Relaxed structures from a DFT study of Ni on W's site in WSe2 (P63/mmc)

They can include metastable forms and reference structures, such as a clean host or a free molecule. Learned potentials proposed many of the starting structures, and made any amorphous part.

A periodic cell (NiSe36W17, charge +1, net moment 3 μB), relaxed in DD-RSH-CAM with forces of up to 0.15 eV/Å left:
54
Lattice="9.9001 0 0 4.95 8.5737 0 0 0 13.1509" pbc="T T T"
Se 8.278 6.678 1.538
Se 1.698 0.874 1.612
Se 4.984 0.94 1.596
Se 3.259 3.788 1.629
Se 6.627 3.8 1.635
Se 4.946 6.654 1.607
Se 11.55 6.699 1.592
Se 8.32 0.973 1.692
Se 9.87 3.869 1.669
W 3.327 1.836 3.244
W 6.573 1.879 3.281
W 4.94 4.745 3.265
W 11.514 4.833 3.262
W 8.215 4.89 3.288
W 6.65 7.512 3.251
W 9.895 7.624 3.266
W 13.182 7.575 3.273
Ni 9.89 1.981 3.522
Se 1.689 0.887 4.911
Se 4.945 0.943 4.934
Se 3.254 3.779 4.884
Se 6.608 3.805 4.921
Se 4.954 6.653 4.918
Se 11.542 6.689 4.944
Se 8.208 0.915 4.957
Se 9.868 3.964 4.974
Se 8.262 6.714 4.99
Se 3.3 1.902 8.216
Se 6.597 1.902 8.216
Se 9.901 1.902 8.211
Se 4.948 4.759 8.22
Se 8.246 4.762 8.216
Se 11.552 4.761 8.214
Se 6.598 7.618 8.219
Se 9.9 7.621 8.22
Se 13.201 7.617 8.216
W 1.655 0.956 9.868
W 4.954 0.958 9.871
W 8.256 0.957 9.866
W 3.303 3.812 9.871
W 6.605 3.812 9.87
W 9.904 3.814 9.864
W 4.954 6.672 9.872
W 8.253 6.671 9.871
W 11.557 6.67 9.869
Se 3.296 1.901 11.524
Se 6.603 1.902 11.522
Se 9.899 1.906 11.517
Se 4.948 4.759 11.521
Se 8.252 4.759 11.519
Se 11.545 4.761 11.52
Se 6.599 7.621 11.522
Se 9.902 7.619 11.517
Se 13.198 7.623 11.521

A periodic cell (NiSe36W17, charge +1, net moment 3 μB), relaxed in HSE06 with forces of up to 0.29 eV/Å left:
54
Lattice="9.9001 0 0 4.95 8.5737 0 0 0 13.1509" pbc="T T T"
Se 4.955 0.948 1.622
Se 6.63 3.798 1.642
Se 4.947 6.631 1.616
Se 8.269 6.698 1.569
Se 11.539 6.688 1.613
Se 1.638 0.899 1.656
Se 8.309 0.952 1.681
Se 3.255 3.782 1.656
Se 9.873 3.877 1.66
W 3.304 1.846 3.286
W 6.595 1.873 3.282
W 4.943 4.732 3.28
W 11.511 4.817 3.292
W 8.24 4.872 3.284
W 6.625 7.522 3.268
W 9.891 7.629 3.282
W 13.194 7.567 3.275
Ni 9.922 2.017 3.389
Se 1.621 0.923 4.878
Se 4.96 0.947 4.944
Se 8.314 0.961 4.877
Se 3.265 3.785 4.919
Se 6.626 3.798 4.923
Se 9.877 3.905 4.942
Se 4.95 6.637 4.932
Se 8.259 6.707 4.992
Se 11.547 6.701 4.955
Se 3.299 1.902 8.215
Se 6.599 1.902 8.216
Se 9.9 1.903 8.214
Se 4.948 4.758 8.219
Se 8.247 4.761 8.217
Se 11.55 4.761 8.215
Se 6.598 7.618 8.218
Se 9.899 7.62 8.22
Se 13.2 7.618 8.217
W 1.653 0.956 9.866
W 4.954 0.957 9.867
W 8.256 0.956 9.865
W 3.302 3.811 9.867
W 6.604 3.811 9.867
W 9.904 3.813 9.864
W 4.954 6.67 9.868
W 8.252 6.67 9.867
W 11.556 6.67 9.866
Se 3.297 1.902 11.517
Se 6.601 1.901 11.517
Se 9.899 1.904 11.515
Se 4.948 4.758 11.516
Se 8.25 4.76 11.515
Se 11.547 4.76 11.516
Se 6.598 7.62 11.516
Se 9.9 7.62 11.514
Se 13.199 7.62 11.516

A periodic cell (NiSe36W17, net moment 2 μB), relaxed in HSE06 with forces of up to 0.27 eV/Å left:
54
Lattice="9.9001 0 0 4.95 8.5737 0 0 0 13.1509" pbc="T T T"
Se 1.751 0.856 1.598
Se 4.966 0.937 1.615
Se 8.229 0.948 1.621
Se 4.946 6.653 1.63
Se 8.299 6.653 1.584
Se 11.533 6.667 1.625
Se 3.221 3.786 1.702
Se 6.591 3.827 1.655
Se 9.871 3.822 1.733
Ni 9.983 1.782 3.053
W 3.344 1.823 3.301
W 6.553 1.914 3.282
W 4.925 4.758 3.299
W 8.182 4.861 3.326
W 6.67 7.524 3.262
W 9.906 7.624 3.298
W 13.179 7.603 3.264
W 11.492 4.852 3.354
Se 8.335 1.031 4.82
Se 1.688 0.908 4.884
Se 3.252 3.78 4.936
Se 4.949 6.693 4.918
Se 4.983 0.94 4.967
Se 6.583 3.811 4.952
Se 9.875 3.958 4.991
Se 8.267 6.71 5.013
Se 11.57 6.745 4.977
Se 3.296 1.905 8.208
Se 6.601 1.906 8.209
Se 9.899 1.907 8.21
Se 4.945 4.765 8.209
Se 8.247 4.764 8.21
Se 11.546 4.765 8.206
Se 6.596 7.625 8.211
Se 9.9 7.625 8.212
Se 13.199 7.627 8.209
W 1.653 0.959 9.863
W 4.953 0.962 9.86
W 8.255 0.96 9.863
W 3.3 3.816 9.858
W 6.601 3.817 9.86
W 9.903 3.817 9.859
W 4.952 6.674 9.86
W 8.251 6.674 9.86
W 11.556 6.674 9.859
Se 3.299 1.908 11.512
Se 6.598 1.908 11.512
Se 9.899 1.909 11.515
Se 4.944 4.763 11.51
Se 8.248 4.763 11.51
Se 11.548 4.764 11.511
Se 6.597 7.62 11.511
Se 9.9 7.622 11.508
Se 13.198 7.622 11.512

A periodic cell (NiSe36W17, charge -1, net moment 3 μB), relaxed in HSE06 with forces of up to 0.37 eV/Å left:
54
Lattice="9.9001 0 0 4.95 8.5737 0 0 0 13.1509" pbc="T T T"
Se 4.954 0.939 1.604
Se 3.283 3.805 1.64
Se 6.612 3.81 1.639
Se 4.955 6.692 1.645
Se 8.279 6.692 1.569
Se 11.536 6.695 1.588
Se 1.672 0.917 1.673
Se 8.276 0.969 1.715
Se 9.888 3.863 1.662
W 3.35 1.881 3.273
W 6.537 1.896 3.282
W 4.947 4.769 3.277
W 11.548 4.84 3.265
W 8.221 4.867 3.273
W 6.674 7.537 3.286
W 9.896 7.615 3.278
W 13.147 7.559 3.288
Ni 9.927 1.905 3.416
Se 1.682 0.91 4.902
Se 8.238 0.94 4.897
Se 3.277 3.805 4.902
Se 6.612 3.813 4.915
Se 9.885 3.844 4.887
Se 4.957 6.678 4.925
Se 4.947 0.94 4.954
Se 8.286 6.68 4.987
Se 11.528 6.672 4.967
Se 3.298 1.905 8.206
Se 6.599 1.905 8.206
Se 9.899 1.906 8.203
Se 4.948 4.762 8.207
Se 8.249 4.762 8.206
Se 11.549 4.761 8.205
Se 6.598 7.621 8.206
Se 9.899 7.623 8.21
Se 13.199 7.622 8.205
W 1.653 0.957 9.858
W 4.953 0.96 9.86
W 8.255 0.957 9.857
W 3.302 3.814 9.859
W 6.604 3.814 9.859
W 9.904 3.814 9.858
W 4.953 6.673 9.858
W 8.252 6.671 9.859
W 11.556 6.671 9.858
Se 3.296 1.904 11.513
Se 6.602 1.903 11.512
Se 9.899 1.905 11.512
Se 4.948 4.762 11.51
Se 8.25 4.761 11.511
Se 11.548 4.761 11.512
Se 6.598 7.622 11.511
Se 9.901 7.621 11.508
Se 13.2 7.623 11.511

A periodic cell (NiSe36W17, charge -2, net moment 4 μB), relaxed in HSE06 with forces of up to 0.12 eV/Å left:
54
Lattice="9.9001 0 0 4.95 8.5737 0 0 0 13.1509" pbc="T T T"
Se 9.897 3.992 1.501
Se 4.963 0.947 1.588
Se 3.283 3.788 1.635
Se 6.608 3.8 1.632
Se 4.952 6.684 1.646
Se 8.234 6.755 1.592
Se 11.581 6.763 1.589
Se 1.629 0.988 1.722
Se 8.296 1.018 1.743
W 8.26 4.86 3.205
W 11.524 4.862 3.202
W 3.365 1.842 3.286
W 6.535 1.871 3.29
W 4.943 4.763 3.27
W 6.607 7.583 3.314
W 9.906 7.644 3.268
W 13.195 7.587 3.316
Ni 9.906 1.555 3.537
Se 9.893 3.744 4.747
Se 3.246 3.807 4.869
Se 6.641 3.823 4.877
Se 8.28 6.658 4.935
Se 11.53 6.66 4.941
Se 1.751 0.889 5.007
Se 4.961 0.932 4.977
Se 8.163 0.906 5.012
Se 4.954 6.635 4.954
Se 3.3 1.913 8.206
Se 6.6 1.912 8.206
Se 9.9 1.916 8.203
Se 4.949 4.767 8.207
Se 8.251 4.768 8.205
Se 11.547 4.768 8.204
Se 6.599 7.626 8.205
Se 9.899 7.627 8.21
Se 13.2 7.627 8.204
W 1.653 0.963 9.857
W 4.954 0.966 9.861
W 8.256 0.964 9.857
W 3.301 3.821 9.861
W 6.605 3.82 9.861
W 9.904 3.824 9.864
W 4.953 6.678 9.86
W 8.251 6.677 9.861
W 11.557 6.677 9.86
Se 3.296 1.909 11.516
Se 6.604 1.909 11.516
Se 9.9 1.911 11.515
Se 4.949 4.768 11.515
Se 8.249 4.769 11.518
Se 11.549 4.77 11.519
Se 6.597 7.63 11.514
Se 9.9 7.626 11.512
Se 13.201 7.631 11.514

A periodic cell (NiSe36W17, charge -3, net moment 3 μB), relaxed in HSE06 with forces of up to 0.24 eV/Å left:
54
Lattice="9.9001 0 0 4.95 8.5737 0 0 0 13.1509" pbc="T T T"
Se 4.949 0.932 1.541
Se 9.902 3.977 1.493
Se 3.306 3.792 1.633
Se 6.62 3.792 1.641
Se 8.232 6.772 1.597
Se 11.577 6.756 1.6
Se 4.96 6.691 1.659
Se 1.617 1.027 1.759
Se 8.264 1.019 1.767
W 11.555 4.839 3.198
W 8.277 4.866 3.192
W 6.457 1.842 3.302
W 3.435 1.855 3.297
W 4.953 4.761 3.274
W 6.619 7.598 3.321
W 13.184 7.58 3.327
W 9.898 7.664 3.274
Ni 9.861 1.432 3.54
Se 9.903 3.663 4.681
Se 3.264 3.816 4.878
Se 6.663 3.819 4.867
Se 11.521 6.637 4.937
Se 8.285 6.651 4.936
Se 1.752 0.914 4.995
Se 4.944 0.913 5.04
Se 8.125 0.895 5.017
Se 4.965 6.638 4.958
Se 3.3 1.908 8.207
Se 6.602 1.907 8.207
Se 9.901 1.913 8.206
Se 4.951 4.765 8.208
Se 8.254 4.764 8.207
Se 11.547 4.763 8.205
Se 6.6 7.623 8.204
Se 9.9 7.624 8.212
Se 13.199 7.626 8.202
W 1.655 0.958 9.859
W 4.954 0.964 9.864
W 8.256 0.959 9.859
W 3.303 3.816 9.862
W 6.607 3.816 9.862
W 9.905 3.822 9.868
W 4.953 6.677 9.861
W 8.25 6.673 9.863
W 11.559 6.671 9.862
Se 3.296 1.906 11.521
Se 6.606 1.905 11.52
Se 9.902 1.908 11.519
Se 4.952 4.766 11.517
Se 8.25 4.766 11.523
Se 11.551 4.766 11.524
Se 6.597 7.627 11.518
Se 9.903 7.621 11.514
Se 13.201 7.627 11.517

A periodic cell (NiSe36W17, charge -1, net moment 1 μB), relaxed in HSE06 with forces of up to 0.28 eV/Å left:
54
Lattice="9.9001 0 0 4.95 8.5737 0 0 0 13.1509" pbc="T T T"
Se 1.79 0.847 1.475
Se 5.011 0.926 1.601
Se 3.305 3.81 1.632
Se 4.946 6.628 1.605
Se 8.31 6.632 1.592
Se 11.542 6.681 1.587
Se 6.663 3.784 1.693
Se 8.377 0.961 1.833
Se 9.94 3.727 1.822
W 3.342 1.871 3.205
W 6.614 7.551 3.189
W 6.552 1.849 3.336
W 4.959 4.741 3.285
W 8.28 4.853 3.339
W 11.613 4.857 3.313
W 13.172 7.489 3.313
W 9.908 7.619 3.282
Ni 9.402 2.216 3.503
Se 1.461 1.049 4.649
Se 4.879 0.935 4.949
Se 3.304 3.76 4.904
Se 4.999 6.658 4.919
Se 8.197 0.894 4.97
Se 6.612 3.811 4.952
Se 9.903 3.922 4.977
Se 11.526 6.689 5.023
Se 8.222 6.754 4.953
Se 3.303 1.895 8.213
Se 6.606 1.895 8.211
Se 9.911 1.895 8.21
Se 4.958 4.752 8.212
Se 8.257 4.756 8.212
Se 11.56 4.753 8.213
Se 6.606 7.617 8.212
Se 9.905 7.615 8.217
Se 13.209 7.612 8.213
W 1.665 0.952 9.87
W 4.962 0.956 9.867
W 8.267 0.954 9.862
W 3.315 3.807 9.866
W 6.616 3.809 9.863
W 9.915 3.808 9.863
W 4.967 6.667 9.864
W 8.261 6.669 9.866
W 11.565 6.668 9.864
Se 3.308 1.896 11.524
Se 6.611 1.895 11.517
Se 9.907 1.897 11.519
Se 4.96 4.752 11.517
Se 8.259 4.751 11.516
Se 11.557 4.752 11.516
Se 6.606 7.611 11.521
Se 9.908 7.612 11.516
Se 13.21 7.614 11.516

A periodic cell (NiSe36W17, charge +1, net moment 1 μB), relaxed in DD-RSH-CAM with forces of up to 0.13 eV/Å left:
54
Lattice="9.9001 0 0 4.95 8.5737 0 0 0 13.1509" pbc="T T T"
Se 1.806 0.836 1.523
Se 8.14 0.867 1.533
Se 4.97 0.937 1.629
Se 4.955 6.63 1.618
Se 11.514 6.634 1.642
Se 8.297 6.655 1.602
Se 3.232 3.8 1.71
Se 6.639 3.816 1.691
Se 9.87 3.838 1.763
Ni 9.935 1.664 2.975
W 13.179 7.595 3.247
W 3.336 1.842 3.293
W 6.565 1.877 3.306
W 4.941 4.749 3.311
W 6.649 7.544 3.257
W 9.901 7.629 3.315
W 11.509 4.849 3.403
W 8.233 4.891 3.37
Se 8.309 1.028 4.844
Se 1.629 0.952 4.852
Se 4.95 6.69 4.921
Se 4.954 0.952 4.972
Se 3.277 3.784 4.965
Se 6.613 3.805 4.97
Se 8.243 6.75 5.033
Se 11.589 6.776 4.997
Se 9.889 4.022 5.065
Se 3.296 1.905 8.202
Se 6.601 1.904 8.201
Se 9.9 1.908 8.206
Se 4.947 4.766 8.201
Se 8.25 4.767 8.203
Se 11.545 4.767 8.199
Se 6.597 7.629 8.206
Se 9.899 7.627 8.206
Se 13.201 7.628 8.204
W 1.654 0.962 9.861
W 4.954 0.964 9.854
W 8.255 0.962 9.859
W 3.302 3.818 9.851
W 6.603 3.818 9.851
W 9.904 3.821 9.854
W 4.954 6.676 9.855
W 8.252 6.676 9.853
W 11.555 6.677 9.852
Se 3.301 1.913 11.508
Se 6.597 1.912 11.506
Se 9.898 1.913 11.513
Se 4.947 4.763 11.505
Se 8.247 4.767 11.506
Se 11.549 4.768 11.506
Se 6.598 7.621 11.507
Se 9.9 7.624 11.505
Se 13.197 7.622 11.508

A periodic cell (NiSe36W17, net moment 2 μB), relaxed in DD-RSH-CAM with forces of up to 0.15 eV/Å left:
54
Lattice="9.9001 0 0 4.95 8.5737 0 0 0 13.1509" pbc="T T T"
Se 1.792 0.848 1.515
Se 5.024 0.937 1.592
Se 3.282 3.815 1.619
Se 8.313 6.622 1.572
Se 4.941 6.67 1.606
Se 11.541 6.674 1.594
Se 8.305 0.932 1.72
Se 6.636 3.792 1.662
Se 9.916 3.8 1.728
W 3.34 1.854 3.198
W 6.671 7.57 3.193
W 6.557 1.88 3.321
W 4.95 4.76 3.268
W 8.252 4.825 3.321
W 11.55 4.84 3.295
W 9.91 7.62 3.269
W 13.148 7.563 3.281
Ni 9.638 2.075 3.554
Se 1.608 0.95 4.785
Se 4.896 0.942 4.935
Se 3.284 3.773 4.887
Se 6.591 3.819 4.948
Se 4.974 6.696 4.889
Se 8.243 6.722 4.949
Se 8.121 0.879 5.033
Se 9.9 3.994 5.046
Se 11.536 6.694 4.97
Se 3.303 1.901 8.211
Se 6.601 1.901 8.211
Se 9.906 1.899 8.207
Se 4.952 4.76 8.213
Se 8.251 4.761 8.211
Se 11.558 4.76 8.212
Se 6.603 7.619 8.212
Se 9.904 7.619 8.214
Se 13.205 7.615 8.213
W 1.66 0.954 9.867
W 4.958 0.957 9.866
W 8.26 0.954 9.862
W 3.309 3.81 9.867
W 6.609 3.811 9.865
W 9.909 3.811 9.86
W 4.959 6.67 9.868
W 8.257 6.669 9.866
W 11.561 6.669 9.866
Se 3.304 1.9 11.522
Se 6.607 1.901 11.518
Se 9.903 1.903 11.517
Se 4.955 4.758 11.52
Se 8.257 4.756 11.517
Se 11.551 4.758 11.518
Se 6.605 7.617 11.52
Se 9.905 7.618 11.517
Se 13.203 7.62 11.52

A periodic cell (NiSe36W17, charge -1, net moment 3 μB), relaxed in DD-RSH-CAM with forces of up to 0.15 eV/Å left:
54
Lattice="9.9001 0 0 4.95 8.5737 0 0 0 13.1509" pbc="T T T"
Se 8.12 0.892 1.549
Se 1.798 0.864 1.552
Se 4.951 0.927 1.589
Se 8.301 6.639 1.606
Se 11.517 6.641 1.628
Se 4.952 6.675 1.636
Se 3.26 3.818 1.688
Se 6.634 3.834 1.675
Se 9.884 3.791 1.784
Ni 9.914 1.602 3.031
W 3.385 1.866 3.283
W 6.511 1.891 3.272
W 4.95 4.769 3.3
W 6.681 7.568 3.259
W 9.897 7.626 3.302
W 13.144 7.592 3.261
W 11.54 4.839 3.361
W 8.225 4.864 3.369
Se 8.269 1.007 4.827
Se 1.672 0.961 4.862
Se 3.295 3.798 4.943
Se 4.955 6.715 4.909
Se 4.961 0.943 4.985
Se 6.6 3.808 4.955
Se 8.255 6.741 5.011
Se 11.56 6.728 4.987
Se 9.882 3.98 5.053
Se 3.296 1.909 8.205
Se 6.602 1.909 8.205
Se 9.899 1.909 8.205
Se 4.947 4.769 8.204
Se 8.248 4.768 8.202
Se 11.548 4.768 8.201
Se 6.597 7.63 8.207
Se 9.9 7.627 8.208
Se 13.199 7.631 8.204
W 1.654 0.963 9.864
W 4.954 0.965 9.86
W 8.255 0.963 9.863
W 3.302 3.82 9.859
W 6.604 3.821 9.859
W 9.904 3.821 9.857
W 4.953 6.678 9.859
W 8.252 6.676 9.859
W 11.557 6.675 9.858
Se 3.3 1.912 11.515
Se 6.598 1.912 11.515
Se 9.899 1.913 11.519
Se 4.948 4.767 11.514
Se 8.25 4.766 11.514
Se 11.548 4.766 11.515
Se 6.599 7.623 11.515
Se 9.901 7.624 11.511
Se 13.198 7.624 11.515

A periodic cell (NiSe36W17, charge -2), relaxed in DD-RSH-CAM with forces of up to 0.16 eV/Å left:
54
Lattice="9.9001 0 0 4.95 8.5737 0 0 0 13.1509" pbc="T T T"
Se 9.881 3.917 1.489
Se 4.961 0.949 1.61
Se 3.318 3.832 1.617
Se 6.561 3.845 1.597
Se 8.266 6.711 1.582
Se 11.55 6.704 1.574
Se 4.965 6.754 1.684
Se 1.608 1.026 1.783
Se 8.307 1.041 1.792
W 8.206 4.791 3.204
W 11.568 4.807 3.214
W 3.389 1.953 3.305
W 6.506 1.979 3.303
W 4.944 4.8 3.28
W 6.724 7.602 3.322
W 9.914 7.591 3.273
W 13.097 7.585 3.318
Ni 9.904 1.318 3.457
Se 9.889 3.601 4.673
Se 3.283 3.858 4.921
Se 6.606 3.875 4.931
Se 4.965 6.713 4.934
Se 1.74 0.915 4.964
Se 4.959 0.931 4.979
Se 8.178 0.934 4.953
Se 8.318 6.599 4.95
Se 11.501 6.606 4.962
Se 3.301 1.918 8.204
Se 6.599 1.919 8.204
Se 9.899 1.92 8.198
Se 4.948 4.776 8.201
Se 8.253 4.769 8.201
Se 11.544 4.77 8.201
Se 6.6 7.629 8.203
Se 9.9 7.632 8.206
Se 13.198 7.631 8.2
W 1.652 0.969 9.856
W 4.955 0.968 9.862
W 8.257 0.969 9.856
W 3.302 3.828 9.859
W 6.604 3.829 9.86
W 9.903 3.826 9.865
W 4.953 6.684 9.859
W 8.254 6.678 9.86
W 11.555 6.679 9.861
Se 3.296 1.915 11.516
Se 6.604 1.915 11.516
Se 9.899 1.914 11.518
Se 4.948 4.777 11.518
Se 8.25 4.771 11.525
Se 11.548 4.772 11.524
Se 6.598 7.634 11.514
Se 9.9 7.628 11.516
Se 13.2 7.634 11.516

A periodic cell (NiSe36W17, charge -2, net moment 2 μB), relaxed in DD-RSH-CAM:
54
Lattice="9.9001 0 0 4.95 8.5737 0 0 0 13.1509" pbc="T T T"
Se 9.898 3.972 1.519
Se 4.942 0.946 1.572
Se 3.314 3.805 1.621
Se 6.631 3.794 1.634
Se 4.961 6.695 1.643
Se 11.565 6.729 1.594
Se 8.241 6.757 1.575
Se 1.639 0.997 1.719
Se 8.221 0.984 1.706
W 11.567 4.828 3.212
W 8.274 4.884 3.206
W 3.384 1.876 3.285
W 6.499 1.859 3.289
W 4.962 4.769 3.269
W 6.634 7.583 3.307
W 9.889 7.647 3.267
W 13.178 7.569 3.31
Ni 9.863 1.592 3.519
Se 9.899 3.785 4.778
Se 3.283 3.822 4.887
Se 6.664 3.815 4.875
Se 11.524 6.643 4.931
Se 4.965 6.653 4.948
Se 8.284 6.665 4.949
Se 1.767 0.897 5.008
Se 4.938 0.931 4.988
Se 8.101 0.88 5.03
Se 3.3 1.913 8.204
Se 6.599 1.912 8.204
Se 9.899 1.914 8.2
Se 4.95 4.768 8.205
Se 8.253 4.767 8.204
Se 11.547 4.766 8.202
Se 6.599 7.625 8.203
Se 9.9 7.627 8.208
Se 13.2 7.625 8.203
W 1.654 0.963 9.858
W 4.954 0.966 9.862
W 8.255 0.963 9.858
W 3.303 3.821 9.861
W 6.606 3.821 9.862
W 9.905 3.822 9.864
W 4.954 6.678 9.861
W 8.252 6.676 9.862
W 11.558 6.675 9.861
Se 3.296 1.909 11.519
Se 6.603 1.908 11.519
Se 9.9 1.91 11.519
Se 4.951 4.768 11.519
Se 8.251 4.768 11.521
Se 11.55 4.768 11.522
Se 6.598 7.63 11.517
Se 9.902 7.625 11.515
Se 13.201 7.629 11.518

A periodic cell (NiSe36W17, charge -3, net moment 3 μB), relaxed in DD-RSH-CAM with forces of up to 0.22 eV/Å left:
54
Lattice="9.9001 0 0 4.95 8.5737 0 0 0 13.1509" pbc="T T T"
Se 4.954 0.939 1.532
Se 9.898 3.989 1.494
Se 3.296 3.792 1.634
Se 6.617 3.8 1.633
Se 4.96 6.687 1.65
Se 8.234 6.773 1.585
Se 11.574 6.759 1.583
Se 1.649 1.011 1.717
Se 8.237 1.015 1.727
W 8.274 4.881 3.194
W 11.547 4.859 3.202
W 3.436 1.844 3.292
W 6.452 1.85 3.295
W 4.952 4.763 3.271
W 6.623 7.586 3.317
W 13.179 7.571 3.318
W 9.9 7.667 3.27
Ni 9.889 1.469 3.514
Se 9.899 3.75 4.739
Se 3.257 3.815 4.872
Se 6.66 3.824 4.868
Se 8.286 6.659 4.942
Se 11.525 6.653 4.945
Se 1.794 0.899 5.033
Se 4.95 0.921 5.035
Se 8.098 0.897 5.041
Se 4.961 6.64 4.955
Se 3.3 1.914 8.201
Se 6.601 1.914 8.202
Se 9.9 1.918 8.199
Se 4.949 4.769 8.199
Se 8.253 4.768 8.2
Se 11.545 4.767 8.199
Se 6.598 7.626 8.199
Se 9.899 7.63 8.206
Se 13.199 7.63 8.197
W 1.654 0.963 9.856
W 4.953 0.968 9.862
W 8.257 0.965 9.857
W 3.303 3.822 9.86
W 6.604 3.823 9.86
W 9.904 3.827 9.866
W 4.952 6.679 9.86
W 8.25 6.678 9.861
W 11.558 6.677 9.859
Se 3.295 1.911 11.522
Se 6.605 1.911 11.521
Se 9.901 1.912 11.521
Se 4.95 4.771 11.522
Se 8.248 4.771 11.525
Se 11.55 4.771 11.525
Se 6.596 7.632 11.519
Se 9.902 7.627 11.515
Se 13.2 7.632 11.518

A periodic cell (NiSe36W17, charge -1, net moment 3 μB), relaxed in DD-RSH-CAM:
54
Lattice="9.9001 0 0 4.95 8.5737 0 0 0 13.1509" pbc="T T T"
Se 1.728 0.881 1.637
Se 4.948 0.939 1.623
Se 8.183 0.908 1.623
Se 8.285 6.682 1.59
Se 11.53 6.671 1.615
Se 3.272 3.801 1.686
Se 6.614 3.811 1.668
Se 9.881 3.897 1.656
Se 4.958 6.678 1.653
Ni 9.915 1.885 3.089
W 3.36 1.868 3.312
W 6.533 1.887 3.298
W 4.948 4.77 3.305
W 8.222 4.879 3.308
W 11.543 4.85 3.322
W 6.679 7.534 3.295
W 9.895 7.616 3.304
W 13.148 7.564 3.29
Se 1.693 0.909 4.925
Se 8.259 0.965 4.879
Se 3.282 3.803 4.942
Se 6.615 3.807 4.942
Se 9.888 3.891 4.939
Se 4.954 6.694 4.939
Se 4.959 0.938 4.984
Se 8.278 6.694 5.021
Se 11.543 6.702 4.995
Se 3.296 1.904 8.21
Se 6.602 1.903 8.211
Se 9.899 1.905 8.212
Se 4.948 4.762 8.213
Se 8.25 4.761 8.212
Se 11.548 4.761 8.211
Se 6.598 7.622 8.212
Se 9.901 7.621 8.216
Se 13.2 7.623 8.212
W 1.654 0.957 9.869
W 4.954 0.961 9.866
W 8.255 0.958 9.869
W 3.302 3.814 9.866
W 6.604 3.814 9.867
W 9.904 3.815 9.868
W 4.953 6.673 9.867
W 8.252 6.671 9.867
W 11.557 6.671 9.867
Se 3.299 1.906 11.523
Se 6.599 1.905 11.523
Se 9.9 1.906 11.526
Se 4.947 4.762 11.522
Se 8.248 4.762 11.523
Se 11.549 4.762 11.524
Se 6.598 7.621 11.522
Se 9.899 7.623 11.518
Se 13.199 7.621 11.524

A periodic cell (NiSe36W17, charge +1, atomic moments summing to 0.9 μB), relaxed in r2SCAN+rVV10:
54
Lattice="9.9001 0 0 4.95 8.5737 0 0 0 13.1509" pbc="T T T"
Se 1.824 0.809 1.446
Se 5.051 0.936 1.593
Se 3.267 3.799 1.616
Se 4.939 6.629 1.584
Se 8.322 6.615 1.571
Se 11.554 6.686 1.607
Se 6.64 3.794 1.665
Se 8.443 1.001 1.825
Se 9.908 3.763 1.778
W 3.321 1.829 3.181
W 6.631 7.545 3.177
W 6.594 1.885 3.33
W 4.939 4.739 3.279
W 8.247 4.834 3.347
W 11.549 4.83 3.317
W 13.207 7.539 3.309
W 9.912 7.629 3.278
Ni 9.506 2.222 3.542
Se 1.49 1.013 4.69
Se 4.899 0.95 4.945
Se 3.266 3.748 4.903
Se 4.988 6.656 4.925
Se 8.238 0.932 4.989
Se 6.58 3.821 4.976
Se 9.87 3.964 5.037
Se 11.541 6.709 5.003
Se 8.226 6.754 4.968
Se 3.304 1.895 8.206
Se 6.605 1.896 8.204
Se 9.911 1.896 8.203
Se 4.954 4.753 8.206
Se 8.254 4.758 8.205
Se 11.56 4.756 8.206
Se 6.606 7.616 8.206
Se 9.906 7.616 8.209
Se 13.208 7.612 8.207
W 1.663 0.95 9.871
W 4.962 0.953 9.867
W 8.264 0.953 9.863
W 3.311 3.807 9.868
W 6.612 3.807 9.865
W 9.911 3.808 9.861
W 4.961 6.665 9.866
W 8.26 6.667 9.867
W 11.562 6.667 9.867
Se 3.308 1.898 11.53
Se 6.61 1.898 11.527
Se 9.906 1.9 11.525
Se 4.957 4.753 11.525
Se 8.258 4.753 11.524
Se 11.553 4.755 11.526
Se 6.605 7.61 11.526
Se 9.908 7.614 11.524
Se 13.206 7.617 11.526

A periodic cell (NiSe36W17, charge -1, atomic moments summing to 0.9 μB), relaxed in r2SCAN+rVV10:
54
Lattice="9.9001 0 0 4.95 8.5737 0 0 0 13.1509" pbc="T T T"
Se 9.877 3.986 1.452
Se 4.961 0.936 1.566
Se 3.309 3.814 1.62
Se 6.572 3.83 1.595
Se 11.567 6.738 1.581
Se 8.245 6.755 1.583
Se 4.96 6.736 1.679
Se 1.594 1.05 1.824
Se 8.328 1.072 1.833
W 8.219 4.812 3.18
W 11.556 4.817 3.2
W 3.429 1.914 3.319
W 6.466 1.942 3.318
W 4.947 4.78 3.285
W 6.685 7.608 3.343
W 9.913 7.627 3.279
W 13.131 7.603 3.337
Ni 9.906 1.315 3.528
Se 9.899 3.572 4.644
Se 3.265 3.841 4.92
Se 6.628 3.86 4.926
Se 1.76 0.898 5.007
Se 4.958 0.912 5.046
Se 8.162 0.931 4.986
Se 8.313 6.602 4.958
Se 11.505 6.612 4.963
Se 4.959 6.677 4.966
Se 3.301 1.918 8.203
Se 6.599 1.919 8.203
Se 9.899 1.921 8.196
Se 4.948 4.775 8.198
Se 8.253 4.77 8.199
Se 11.545 4.77 8.199
Se 6.599 7.628 8.2
Se 9.9 7.63 8.205
Se 13.197 7.631 8.198
W 1.651 0.968 9.86
W 4.954 0.968 9.867
W 8.257 0.968 9.86
W 3.302 3.827 9.863
W 6.603 3.828 9.863
W 9.903 3.826 9.869
W 4.952 6.684 9.863
W 8.252 6.68 9.864
W 11.556 6.679 9.864
Se 3.296 1.915 11.527
Se 6.603 1.915 11.526
Se 9.899 1.914 11.529
Se 4.948 4.777 11.528
Se 8.246 4.773 11.53
Se 11.551 4.772 11.531
Se 6.597 7.634 11.526
Se 9.901 7.627 11.524
Se 13.2 7.635 11.527
